[PET-OMat-S (machine-learned potential)] B3 zinc monoxide, -1.5% biaxial strain parallel to (111) (remark: without LO-TO splitting): highest-frequency Γ mode without LO–TO splitting = 378 1/cm; vs experiment: unstrained ZnO (P63mc): highest zone-centre phonon 551.7 cm⁻¹ (single crystal, 10 K, inelastic neutron scattering)
[PBE] Sn3GeSi2N8 in Pm, +0.5% biaxial strain parallel to (100): a-axis lattice constant = 8.322 Å, b lattice parameter = 3.223 Å, unit-cell parameter c = 8.435 Å, ρ_calc = 5.027 g/cm³, average nearest-neighbor distance = 1.855 Å, shortest Sn–X distance (X in the first shell) = 1.988 Å
[PBEsol] ordered Ge1.5Si1.5N4 in P-6, +1.2% biaxial strain parallel to (0001): lowest optical phonon frequency at Γ (imaginary shown as negative) = 136.7 1/cm, ⟨ε∞⟩ = 4.772
[EAM (force field)] CoNiCu2 in Pmm2, +1% uniaxial strain parallel to [100]: V/N = 11.5 A^3/atom
[PBE] purple plague (AuAl2) in Fm-3m, on the lattice of AuGa2: compression modulus = 72 GPa
[PBE+D3(BJ)] InBPSb in R3m: elastic stiffness constant C13 = 35.24 GPa, elastic stiffness constant C33 = 183.5 GPa, elastic stiffness constant C44 = 36.83 GPa, VRH Poisson's ratio = 0.245, estimated Vickers hardness (empirical correlation) = 6.959 GPa, aggregate compressional wave velocity VP = 5.092 km s⁻¹
[r²SCAN] LuPb2AsO6 in P4/mmm, P = 20 GPa (remark: doubtful): shortest O–X distance (X in the first shell) = 1.679 Å
[r²SCAN+D3(BJ)] Mo4Se7Te in Cm, +2% uniaxial strain along [001]: electron effective mass = 0.70 m_e
[PBE] InGaO3 in R32 (remark: without LO-TO splitting): highest-frequency Γ mode without LO–TO splitting = 598 1/cm
[PET-OMAD-S (machine-learned potential)] K4ZnBiAs in R3m, -1% biaxial strain parallel to (10-10): lowest optical phonon frequency at Γ (imaginary shown as negative) = 18.40 1/cm
[PBEsol] Ag2GaBC2 in P-6m2: V/N = 12.3 A^3/atom
[PBE] Y3Fe4Sn4 in Immm: a-axis lattice constant = 4.590 Å, b lattice parameter = 6.936 Å, unit-cell parameter c = 14.38 Å
[GFN1-xTB (tight binding)] ordered Si0.5Sn0.5 in P63mc, +1% uniaxial strain parallel to [1-100]: elastic strain energy = 0.487 meV per atom, tension-positive uniaxial stress = 0.593 GPa
[SevenNet-l3i5 (machine-learned potential)] CuCoP in P-62m (remark: doubtful: it relaxed to a cell whose proportions differ from the given one's by over 8%): V/N = 11.6 A^3/atom
[RPBE] titanium monosilicide (TiSi) in Cmmm, under biaxial strain of +4.5% in the (010) plane, other dimensions fixed: N(E) within ~0.2 eV of EF = 0.606 states/eV per atom, elastic strain energy = 51.50 meV per atom, mean in-plane stress σ∥ (positive = tensile) = 11.40 GPa
[r²SCAN+D3(BJ)] ordered GaTe0.5Se0.5 in P-6m2, P = 2 GPa (remark: without LO-TO splitting): highest-frequency Γ mode without LO–TO splitting = 309 1/cm
[PBEsol] Ga4As3P in Cm, -3% biaxial strain in the (001) plane: electron effective mass = 0.15 m_e; vs experiment: GaP0.25As0.75 (alloy, F-43m): electron mass 0.15 m_e (5.7e+18 carriers per cm³, 300 K, n-type, reflectivity and Faraday rotation)
[RPBE+D3] Bi5AsSe3Te3 in P3m1 (remark: doubtful: the gap is so narrow that the bands may be inverted): electron effective mass = 0.27 m_e
[LDA] Rb2CaZnF6 in P4/mmm: calculated direct gap Eg,dir = 6.094 eV
[LDA] Fe3CoPt8 in P2/m (remark: not the ground state): V/N = 13.7 A^3/atom
[r²SCAN] TaCd3 in Pm-3m, -0.5% biaxial strain parallel to (001): N(E) within ~0.2 eV of EF = 0.350 states/eV per atom, mean Fermi velocity ⟨vF⟩ = 5.581 10⁵ m/s, elastic strain energy = 0.586 meV per atom, mean in-plane stress σ∥ (positive = tensile) = -0.815 GPa
[PET-OMAD-S (machine-learned potential)] cubic SrTiO3 in Pm-3m, +1.6% uniaxial strain along [111], other dimensions held: elastic strain energy = 2.923 meV per atom, tension-positive uniaxial stress = 4.912 GPa
[HSE06] PIN (Pb2InNbO6) in Amm2, under biaxial strain of +2% in the (100) plane, other dimensions fixed: calculated direct gap Eg,dir = 3.870 eV
[PBEsol] MgIn3 in Pm-3m (remark: doubtful): mean Fermi velocity ⟨vF⟩ = 12.86 10⁵ m/s
[GFN1-xTB (tight binding)] Al3PAs2 in P3m1 (remark: without LO-TO splitting): highest-frequency Γ mode without LO–TO splitting = 408 1/cm
[HSE06@PBE] cesium hexabromoselenate(IV) (Cs2SeBr6) in Fm-3m, +1.2% uniaxial strain parallel to [111]: calculated Eg = 2.52 eV
[PBEsol] Ti2Pd2AlP in R3m: mh* (harmonic average over directions) = 0.767 m_e
[SevenNet-0 (machine-learned potential)] V2OSeI2 in P4mm (remark: without LO-TO splitting): highest-frequency Γ mode without LO–TO splitting = 261 1/cm
[PBEsol] HfMoZr2Te8, freestanding sheet: spin polarisation in the vicinity of the Fermi level = 29.88 %, maximum site-projected spin moment = 0.782 μB
[PBEsol] CdZnW2O8 in P2, +3% uniaxial strain parallel to [010]: maximum first-shell bond length around cadmium = 2.376 Å, mean transverse normal strain = -0.830 %
[rev-vdW-DF2] CsCl-type HfOs, -1% biaxial strain parallel to (111): V/N = 16.7 A^3/atom; vs experiment: unstrained HfOs (Pm-3m): volume 16.99 Å³/atom (diffraction)
[PBE] CsGaS2-mC16, -2.4% biaxial strain parallel to (001): elastic strain energy = 3.547 meV per atom, mean in-plane stress σ∥ (positive = tensile) = -0.616 GPa